Calculated properties

compound; symmetry; theory; volume [Å³ per atom]; expt.
ZnSc2CrO6; C2/c; r2SCAN+U; 11.1; -
Mn1 Sb2 Se4; R3̄m; r2SCAN+rVV10; 25.2; -
Cu2 O3 Ti1; C2/m; r2SCANh; 11.4; -
Ca2 S4 Sn1; Pmn2₁; r2SCAN+rVV10; 25.9; -
SrTiCu; Imma; DFT-r2SCAN; 22.7; -
N4 Sc2 Sn3; Pmm2; r2SCAN+rVV10; 21.8; -
N2 Ti1 V1; P2/c; DFT-r2SCAN; 9.2; -
Fe1 Ni2 Re1; C2/m; DFT-r2SCAN; 12.2; -
MoO2(SeO3); P21/c; r2SCAN+rVV10; 15.1; -
B2 C1 O6 Sb1; P1; r2SCAN+rVV10; 12.6; -
YVO4; Cmc21; DFT-r2SCAN; 11.5; YVO4 (I41/amd): volume 13.28 Å³/atom (diffraction)
Al3 Ge1 Mn1; Cm; DFT-r2SCAN; 15.2; -
As10 Ba3 Co2 Fe8 K2; C2/m; DFT-r2SCAN; 21.2; -
sulvanite-type Cu₃NbTe₄; -; r2SCAN+rVV10; 25.8; -
Mn3Fe9O16; P2; DFT-HSE06; 10.8; -
N3 Pt1 V4; P6₃/mmc; DFT-r2SCAN; 10.1; -